Ta3AlC2 MAX phase (under uniaxial strain of -1% in the [0001] direction) was studied in r2SCAN, where its lattice constant a equals 3.098 Å, its lattice constant c equals 19.01 Å, its density equals 12.48 g/cm³, its mean distance to the nearest neighbour equals 2.298 Å, its shortest distance from Al to its first shell of neighbours equals 2.828 Å and its longest distance from Al to its first shell of neighbours equals 3.098 Å. In experiments on unstrained Ta3AlC2 (P63/mmc), a = 3.09, c = 19.135 Å (293 K, diffraction) and the density is 12.2 g/cm³ (theoretical density from lattice parameters). Ba3ZrSn2O9 (P4/mmm) (under uniaxial strain of +0.5% in the [001] direction) was studied in rigid-ion Morse (force field), where its volume equals 14.3 Å³ per atom. Within LAK, HfTiN2 (P-6m2) (remark: doubtful) is found to have a mean Fermi velocity of 4.187 10⁵ m/s. Ba2LaVO6 (C2/m) was studied in PBEsol, where its mean distance from the V site to its 6 nearest neighbours equals 1.892 Å. siderite (iron carbonate) (R-3c) (ferromagnetic configuration) was studied in PBEsol, where its energy of formation equals -1.23 eV per atom. In experiments on FeCO3 (siderite, R-3c), the formation enthalpy is -740.57 kJ/mol (298 K). Within MACE-MPA-0 (machine-learned potential), Y2C2N4O (C2/c) is found to have a lowest optical phonon at the zone centre (negative if imaginary) of 96.34 cm⁻¹. Within r2SCAN, KScTi2O6 (Amm2) is found to have a mean electron mass of 2.12 electron masses. rutile-type tantalum dioxide was studied in r2SCAN, where its density of states within about 0.2 eV of the Fermi level equals 0.376 states/eV per atom. Within rev-vdW-DF2, CoNi4Cu5 (P-6m2) (-2.25% biaxial strain in the (0001) plane, other dimensions held) (remark: doubtful) is found to have a density of states within about 0.2 eV of the Fermi level of 1.089 states/eV per atom, an energy relative to the unstrained cell of 17.45 meV/atom and a mean in-plane stress, positive in tension of -11.89 GPa. Mg3Ag4In (R-3m) (biaxially strained by -0.5% in the (0001) plane) was studied in r2SCAN, where its density of states within about 0.2 eV of the Fermi level equals 0.239 states/eV per atom, its energy relative to the unstrained cell equals 0.531 meV/atom and its mean in-plane stress, positive in tension equals -0.886 GPa. Within optB88-vdW, Ta3SbO10 (Pmm2) (+2.4% axial strain along [001] at fixed cross-section) is found to have a mean electron mass of 0.63 electron masses. lithium niobate (R3) (71% unlike-species pairs, R3 ordering) was studied in PBEsol, where its energy relative to the R3c order equals 91.69 meV/atom.